spinel CuRh2S4 (space group Fd-3m)
functional: r²SCANh
formation energy: -0.63 eV per atom

zirconium triiodide (ZrI3) (space group Pmmn)
functional: HSE06 hybrid DFT
formation energy: -1.15 eV per atom
measured: ZrI3 (phase not stated): formation enthalpy -397.48 kJ/mol (298 K)

monoclinic GaTe (space group C2/m)
functional: r²SCAN+rVV10
cohesive energy: 3.18 eV per atom

Cr2GeC MAX phase (space group P63/mmc)
functional: r²SCAN+rVV10
formation energy: -0.07 eV per atom

chalcopyrite silver aluminum sulfide (space group I-42d)
functional: r²SCAN0
formation energy: -1.01 eV per atom

Y3Ga5O12 (space group Ia-3d)
functional: B3LYP
elastic constant C33: 272 GPa
elastic constant C44: 93.5 GPa
elastic constant C66: 93.5 GPa
measured: C44 95.5 GPa (garnet)

hexagonal lanthanum oxysulfide
functional: optB86b-vdW
volume: 19.6 Å³ per atom
measured: volume 19.70 Å³/atom (diffraction)

gadolinium cuprate (Gd2CuO4) (space group I4/mmm), r2SCAN+D3 geometry
functional: PBEsol+U
remark: on the structure from r²SCAN+D3
electronic permittivity: 6.91
measured: electronic permittivity 5.9 (single crystal, in the basal plane, 300 K, infrared reflectance)

B2 cesium iodide
functional: BLYP
elastic constant C33: 18.6 GPa
elastic constant C44: 1.9 GPa
elastic constant C66: 1.9 GPa
measured: C44 6.2 GPa (single crystal, 293 K, ultrasonic)

cubic MnV2O4
functional: optB88-vdW
volume: 10.8 Å³ per atom
measured: volume 11.04 Å³/atom (diffraction)

tetragonal BaTiO3 (space group P4mm)
functional: DFT (PBE)
formation energy: -3.10 eV per atom
measured: formation enthalpy -1660 kJ/mol (298 K, Barin's thermochemical tables)

monoclinic chromium(III) chloride
functional: BEEF-vdW
spin moment of Cr: 2.75 μB
measured: CrCl3 (vacancy-ordered CdCl2 type): ordered moment 3 μB (for Cr)